DFT results

compound; space group; system; theory; remark; result; measured
orthorhombic NaBa₂Ni₃O₆; #69; -; PBE+U; -; net spin moment 0.0 μ_B/atom; -
hexagonal Ni₄ZnPb; #187; -; PBE; -; volume 14 Å³ per atom; -
orthorhombic Os₂Al₃C; #31; at 8 GPa; PET-MAD-S 1.6 (machine-learned potential); -; volume 14 Å³ per atom; -
monoclinic Pb₄SSeTe₂; #6; -; PBE; -; theoretical lowest direct band-gap energy E_dir 0.270 eV; -
LaScO3; P3m1; -; SevenNet-0 (machine-learned potential); -; volume 14 Å³ per atom; LaScO3 (Pnma): volume 13.31 Å³/atom (diffraction)
tetragonal CdZnSe₂; #115; -; PET-OMAD-S+D3(BJ) (machine-learned potential); -; formation energy per atom -0.5 eV/atom; -
orthorhombic Sn₂Zn₃O₅; #44; -; PBEsol; -; effective mass of electrons 0.51 m_e; -
orthorhombic KLaTi₂O₆; #38; -2% uniaxial strain along [001]; PBE; without LO-TO splitting; maximum zone-center phonon frequency (no LO-TO splitting) 700 1/cm; -
Fe2Co2BC; Pm; -3% uniaxial strain along [100]; PBEsol; -; "D(E) averaged from about 0.2 eV below to about 0.2 eV above EF 0.836 states/eV per atom; DOS spin polarization near EF -54.53 %; largest on-site spin moment 1.750 Bohr magnetons; strain energy per atom 4.197 meV atom⁻¹; uniaxial tensile stress (negative in compression) -4.803 GPa"; -
orthorhombic ZrNb₂N₃; #71; -; PBEsol; -; D(E) averaged from about 0.2 eV below to about 0.2 eV above EF 0.387 states/eV per atom; -
trigonal SnTaSe₄; #164; -; PBE+D3(BJ); -; volume 23 Å³ per atom; -
rhombohedral ZnHgSeTe; #160; on the lattice of CdHgSeTe; MACE-MPA-0 (machine-learned potential); -; lowest zone-center optical phonon frequency (negative if imaginary) 38.63 1/cm; -
tetragonal Ni₆GaAl; #123; -; PBE; -; "D(E) averaged from about 0.2 eV below to about 0.2 eV above EF 0.967 states/eV per atom; DOS spin polarization near EF -29.28 %; largest on-site spin moment 0.201 Bohr magnetons"; -
PdNi3GeSi3; Pm; -; SCAN; -; D(E) averaged from about 0.2 eV below to about 0.2 eV above EF 0.249 states/eV per atom; -
hexagonal TaC; #186; -; PBEsol; -; formation energy per atom 0.0 eV/atom; TaC (Fm-3m): formation enthalpy -146.4 kJ/mol (single crystal, 298 K)
trigonal LiCaAlF₆; #162; -; PBEsol; -; formation energy per atom -3.3 eV/atom; -
cubic perovskite PbTiO₃; -; started as Pmmm; PBEsol; -; ΔE (vs. P4mm phase) 16.02 meV atom⁻¹; -
VSnS2Se2; P3m1; +0.8% biaxial strain in the (0001) plane; r2SCAN+D3(BJ); -; volume 22 Å³ per atom; -
h-BN; P63/mmc; -2.25% biaxial strain in the (0001) plane, other dimensions held; non-SCC DFTB+LJ (tight binding); -; effective mass of electrons 0.53 m_e; -
MnNiP₂S₆; -; freestanding sheet, +2% uniaxial strain along a shortest lattice vector, other dimensions held; PBE; -; E_vac − E_CBM 5.2 eV; -
orthorhombic SrHgPBr; #25; -; revPBE+D3(BJ); -; "vt (polycrystal) 1.337 km s⁻¹; θD from the mean sound velocity 146.0 K"; -
tetragonal Hg₄S₂TeSe; #115; +2.4% biaxial strain in the (110) plane; PBEsol; -; "strain energy per atom 3.691 meV atom⁻¹; average in-plane normal stress (+ tensile, − compressive) 0.887 GPa"; -
monoclinic GaAl₅P₆; #8; -0.8% uniaxial strain along [010]; LDA; -; mh* (harmonic average over directions) 0.304 m_e; -
tetragonal Ga₂AlAs₂P; #119; -; PET-MAD-S 1.6 (machine-learned potential); -; "C44 54.59 GPa; ν (Hill average) 0.245; Vickers hardness HV from an empirical formula 6.414 GPa; longitudinal wave velocity of the polycrystalline aggregate 5.365 km s⁻¹; vt (polycrystal) 3.116 km s⁻¹; θD from the mean sound velocity 367.5 K"; -
monoclinic MoSeTe; #6; +1.5% uniaxial strain along [001], other dimensions held; HSE06@PBE; -; theoretical energy gap 1.2 eV; -
orthorhombic In₂AlP₂As; #44; on the lattice of In2GaP2As; PBEsol; -; mh* (harmonic average over directions) 0.171 m_e; -
trigonal Y₂Al₃BN₆; #156; -; PBEsol; doubtful: it includes the strain energy of another functional's geometry; formation energy per atom -1.1 eV/atom; -
monoclinic GeSi₃O₈; #5; +0.5% biaxial strain in the (001) plane; PBE; -; volume 16 Å³ per atom; -
orthorhombic MnVO₄; #65; -; PBEsol; -; "D(E) averaged from about 0.2 eV below to about 0.2 eV above EF 0.484 states/eV per atom; DOS spin polarization near EF -27.77 %; largest on-site spin moment 2.588 Bohr magnetons"; -
rhombohedral Sn₃S₂Se₄; #146; -; PET-MAD-S 1.6+D3(BJ) (machine-learned potential); -; lowest zone-center optical phonon frequency (negative if imaginary) 64.28 1/cm; -
tetragonal LaYSc₂O₆; #121; -; PBE; -; volume 13 Å³ per atom; -
GaAlP2; R3m; -4.5% biaxial strain in the (0001) plane, other dimensions held; PBE; -; "strain energy per atom 53.24 meV atom⁻¹; average in-plane normal stress (+ tensile, − compressive) -9.848 GPa"; -